First-principles data

## Sc2InSbO6 (space group R3)
DFT-r2SCAN results
C13: 86.07 GPa
C33: 166.9 GPa
C44: 62.15 GPa
VRH Poisson's ratio: 0.310
polycrystalline P-wave velocity: 6.302 km/s
S-wave velocity of the polycrystalline material: 3.307 km/s

## C2H3N5O2 (space group P212121, orthorhombic)
HSE06+D3(BJ) results
remark: doubtful
hole eff. mass (directional harmonic avg.): 7.258 m₀

## TiNi2Al5 (space group P2/m, monoclinic)
PBEsol+DMFT results
calculated VBM–CBM gap: 0.0 eV

## InGaAl5P7 (space group R3m, rhombohedral)
DFT-r2SCAN results
B0: 86 GPa

## Al5PtPd2 (space group I4/mmm)
optPBE-vdW results
B0: 127 GPa

## C14H12F12I2N2 (space group P-1), at 4 GPa
HSE06+D3(BJ) results
remark: doubtful
hole eff. mass (directional harmonic avg.): 3.534 m₀

## WReS2Se2 (space group P-6m2, hexagonal)
r²SCAN+rVV10 results
density of electronic states g(E) within roughly 0.2 eV on either side of the Fermi level: 0.376 states/eV per atom

## NaC9H7O7 (space group P-1, triclinic), [001] axis strained uniaxially by -1%
DFT-HSE06 results
calculated smallest direct gap: 4.492 eV

## InAlPAs (space group P3m1, trigonal)
PET-OMAD-S+D3(BJ) (machine-learned potential) results
cell volume per atom: 23 Å³ per atom

## TaMnIr2 (space group Pmmm, orthorhombic), (001) biaxial strain, ε = -0.75%
PBEsol+DMFT results
remark: not the ground state
largest long-lived d-shell local moment in the paramagnetic state: 2.085 Bohr magnetons
max. d-shell μ_inst: 2.715 Bohr magnetons

## Ba2In5Al3 (space group P-4m2, tetragonal), (001) biaxial strain, ε = +1.5%
DFT-PBEsol results
calculated VBM–CBM gap: 0.0 eV

## Hf2Se (space group P63/mmc, hexagonal)
DFT-PBEsol results
B0: 127 GPa

## Bi8Te3 (space group R-3m), -0.5% biaxial strain in the (0001) plane
mBEEF results
total energy per atom referenced to zero strain: 0.376 meV/atom
average in-plane stress (tensile positive): -0.354 GPa

## NiTaMo4 (space group Cmmm, orthorhombic)
PET-OMat-S (machine-learned potential) results
lowest q = 0 optical phonon frequency ν_opt (minus sign if imaginary): 107.0 cm⁻¹

## rock-salt CdO
TASK results
lowest photon energy hν with α ≥ 10 μm⁻¹: 2.921 eV
R at 589 nm: 16.86 %
refractive index n (λ = 589 nm): 2.393
Im(ñ) at 589 nm: 0.043
refractive index n (λ = 193 nm): 1.893
Im(ñ) at 193 nm: 0.900
lab value: refractive index 2.55 (at 589 nm)

## C36H22Br3N10 (space group P-1)
r²SCAN+D3(BJ) results
magnetic moment per atom: 0.0 μ_B/atom

## Ba2FePbO6 (space group Fm-3m, cubic), pressurized to 6 GPa
DFT-r2SCAN results
remark: not the ground state
magnetic moment per atom: 0.4 μ_B/atom

## Ba2SiS4 (space group Ama2)
DFT-PBEsol results
formation energy: -1.6 eV/atom

## C26H10N4 (space group P-1, triclinic)
r²SCAN+rVV10 results
cell volume per atom: 11 Å³ per atom
lab value: volume 12.45 Å³/atom (100 K, diffraction)

## NbPtS3Se (space group P3m1, trigonal)
rVV10 results
cell volume per atom: 21 Å³ per atom

## CoCu3Al6 (space group P3m1), -1% uniaxial strain along [1-100]
DFT-r2SCAN results
a-axis length: 4.052 Å
cell parameter along the c axis: 9.835 Å
mass density: 4.853 g cm⁻³
average nearest-neighbour interatomic distance: 2.414 Å
shortest Co–X distance (X in the first shell): 2.372 Å
distance from Co to its farthest first-shell neighbor: 2.762 Å

## SrPdCu4 (space group P-6m2, hexagonal), (0001) biaxial strain, ε = -1.5%
DFT-r2SCAN results
a-axis length: 5.156 Å
cell parameter along the c axis: 4.161 Å
mass density: 7.770 g cm⁻³
average nearest-neighbour interatomic distance: 2.606 Å
shortest Pd–X distance (X in the first shell): 2.579 Å
distance from Pd to its farthest first-shell neighbor: 2.579 Å

## YHf4Fe5 (space group P4/mmm, tetragonal)
PET-OMat-S (machine-learned potential) results
shear modulus (VRH average): 70.09 GPa
Young's modulus (Voigt–Reuss–Hill average): 181.6 GPa
C11: 292.2 GPa
C12: 78.65 GPa
C13: 79.37 GPa
C33: 273.2 GPa

## Al2O (space group I41/amd, tetragonal)
DFT-r2SCAN results
formation energy: -1.2 eV/atom